Calculated properties

Crystal, Symmetry, System, Functional, Remark, Result, measured
tetragonal Mn1 Rh5 Se8, I-4m2, -, HSE06, doubtful, maximum local spin moment 4.172 Bohr magnetons, -
Ni6 Sc2 Si1, -, "(0001) thin film, thickness ≈ 11 Å, indices referred to the ordered cell, Pd substituted for the outermost Ni", HSE06, -, theoretical energy band gap 0.00 eV, -
AgAlTe2, I-42d, -, WC, -, theoretical largest energy gap near the Fermi level 1.224 eV; theoretical E_gap (HOMO-LUMO) 1.224 eV, "band gap = 2.27 eV (300 K, room-temperature measurement quoted from Tell et al.)"
trigonal Ga2 Pt2 Rh1, P-3m1, "neutral Rh_Ga, 45-atom supercell", r2SCAN-L, -, mean density of states in a window of roughly ±0.4 eV centred on EF 0.393 states/eV per atom, -
tetragonal Al5 Fe1 Mn4, P4/mmm, -, r2SCAN, doubtful: it includes the strain energy of another functional's geometry, ΔEf -0.25 eV atom⁻¹, -
orthorhombic As1 Cu6 Sb1 Se8, Amm2, -, HSE06, doubtful: it includes the strain energy of another functional's geometry, alloy formation enthalpy from the Pmm2 parent compounds Cu3AsSe4 and Cu3SbSe4 4.866 meV per atom, -
beta-strontium disilicide, I41/amd, "Zr_Sr, sublattice concentration 1/10", SOGGA, -, mean density of states in a window of roughly ±0.4 eV centred on EF 0.310 states/eV per atom, -
orthorhombic Mg1 O3 Zn2, Amm2, "neutral Va_Mg (site 2 of 2), 24-atom supercell", r2SCAN+rVV10, -, theoretical largest energy gap near the Fermi level 1.667 eV; theoretical E_gap (HOMO-LUMO) 0.000 eV, "Mg1 O3 Zn2 (alloy, P63mc): band gap = 3.99 eV (film, optical transmission)"
tetragonal Hf1 Ir2 Si4 Ti1 Y4, I-42m, -, r2SCAN, doubtful, mean density of states in a window of roughly ±0.4 eV centred on EF 0.568 states/eV per atom; maximum local spin moment 0.376 Bohr magnetons; alloy formation enthalpy from the P-4m2 parent compounds Y2TiIrSi2 and Y2HfIrSi2 2.015 meV per atom, -
tetragonal Co2 Pt1 W1, I-4m2, -, SevenNet-l3i5 (machine-learned potential), -, Hill-averaged shear modulus GH 47.06 GPa; Young's modulus (Voigt–Reuss–Hill average) 133.6 GPa; elastic stiffness constant C11 295.1 GPa; elastic stiffness constant C12 294.5 GPa; elastic stiffness constant C13 217.0 GPa; elastic stiffness constant C33 430.1 GPa, -
cubic Al1 Pt3(311) surface, Pm-3m, 5.8 Å thick film, r2SCAN, "doubtful: the cells may differ in a second way, such as a distortion that only some of them made, so their differences needn't come from the stated change", ⟨dNN⟩ 2.543 Å; film thickness (nucleus to nucleus) 4.522 Å; shortest interatomic distance 2.423 Å, -
orthorhombic Pd2 Pt5 Zn1, Pbam, -, PBEsol, -, mean density of states in a window of roughly ±0.4 eV centred on EF 1.092 states/eV per atom, -
tetragonal Al3 Ir2 Mn1, P4/mmm, -, HSE06, -, magnetization M 0.54 Bohr magnetons per atom, -
hexagonal Fe (elemental iron), P6/mmm, "(10-10) face, 7.8 Å thick film", PBEsol+DMFT, -, largest paramagnetic-state d-shell local moment at long times 1.934 Bohr magnetons; instantaneous d-shell moment (maximum over sites) 2.449 Bohr magnetons, -
tetragonal Sn1 Te4 Ti1, I-4, "Se_Te, sublattice concentration 1/32", HSE06, -, substitutional energy -0.51 eV, -
trigonal Ba8 Ca1 Se3 Te6, P31m, -, rev-vdW-DF2, doubtful: it includes the strain energy of another functional's geometry, alloy formation enthalpy from the P-3m1 parent compounds Ca3SeTe2 and Ba3SeTe2 20.78 meV per atom, -